Computed values

As measured, Cu2ZnSnS4 (I-4) has a formation enthalpy of -467.6 kJ/mol, or -0.6058 eV/atom. With optB88-vdW, we obtain for Cu2ZnSnS4 in Pmn2_1 (remark: doubtful: it includes the strain energy of another functional's geometry) a formation energy of -0.58 eV per atom.
Calculations on CaAl2Po4 in I422 with HSE06 (remark: doubtful: it includes the strain energy of another functional's geometry) yield a formation energy of -0.68 eV per atom.
Calculations on Ag7In in Pmmm with HSE06 (remark: doubtful: it includes the strain energy of another functional's geometry) yield a formation energy of -0.02 eV per atom.
With GGA-PBEsol, we obtain for Hf2Al2C in R-3m a formation energy of -0.47 eV per atom.
With r²SCAN, we obtain for Li2CuIn in F-43m a formation energy of -0.25 eV per atom.
Calculations on SnV2S2Se4 in C2/m with rVV10 yield a formation energy of -0.52 eV per atom.
Calculations on Y4HfAu5 in P4/mmm with LAK (remark: doubtful: it includes the strain energy of another functional's geometry) yield a formation energy of -0.73 eV per atom.
Calculations on Ag3Zn2F7 in I4/mmm with optB88-vdW (remark: doubtful: it includes the strain energy of another functional's geometry) yield a formation energy of -1.85 eV per atom.
With PET-OMat-S (machine-learned potential), we obtain for B2Al4Sb3As3 in P3m1 a formation energy of -0.03 eV per atom.
With PET-OMat-S (machine-learned potential), we obtain for Ta2Ni in I4/mmm a formation energy of -0.11 eV per atom.
With MACE-MPA-0 (machine-learned potential), we obtain for ScInO3 in P2/m a formation energy of -2.45 eV per atom.
Calculations on Cu3CoPt2Ni2 in Pmmm with r²SCAN (remark: doubtful: it includes the strain energy of another functional's geometry) yield a formation energy of -0.06 eV per atom.
Calculations on In3Se2 in R-3m with LAK (remark: doubtful: it includes the strain energy of another functional's geometry) yield a formation energy of -0.48 eV per atom.
Calculations on AlB4As5 in Imm2 with GGA-PBEsol yield a formation energy of 0.01 eV per atom.
Calculations on Ti2MnIr2NiAl2 in P-4m2 with LDA (remark: doubtful: it includes the strain energy of another functional's geometry) yield a formation energy of -0.82 eV per atom.
Measurements on HgS (P3121) find a formation enthalpy of -58.2 kJ/mol (298 K, red form). With HSE06+D3(BJ), we obtain for wurtzite HgS in P63mc a formation energy of -0.29 eV per atom.
With N12, we obtain for La2Rh4PtBi3 in P-4m2 a formation energy of -0.55 eV per atom.
Calculations on NbHf2Se2Te4 in P3m1 with rVV10 yield a formation energy of -0.60 eV per atom.
With GGA-PBEsol, we obtain for Ni6Ga2Zn in C2/m a formation energy of -0.23 eV per atom.
With GGA-PBEsol, we obtain for ScNb4Fe5 in P4/mmm a formation energy of -0.13 eV per atom.
Calculations on Mg2CoSn in P6_3/mmc with MS-PBEl (remark: doubtful: it includes the strain energy of another functional's geometry) yield a formation energy of -0.10 eV per atom.
With LDA, we obtain for C30H12S4 in P-1 (remark: doubtful: it includes the strain energy of another functional's geometry) a formation energy of 0.09 eV per atom.
Calculations on Fe3Al4 in C2/m with PET-OMat-S (machine-learned potential) (remark: doubtful: it relaxed to a cell whose proportions differ from the given one's by over 8%) yield a formation energy of -0.17 eV per atom.
Calculations on TiIr2Ge in Fm-3m with AM05 (remark: doubtful: it includes the strain energy of another functional's geometry) yield a formation energy of -0.40 eV per atom.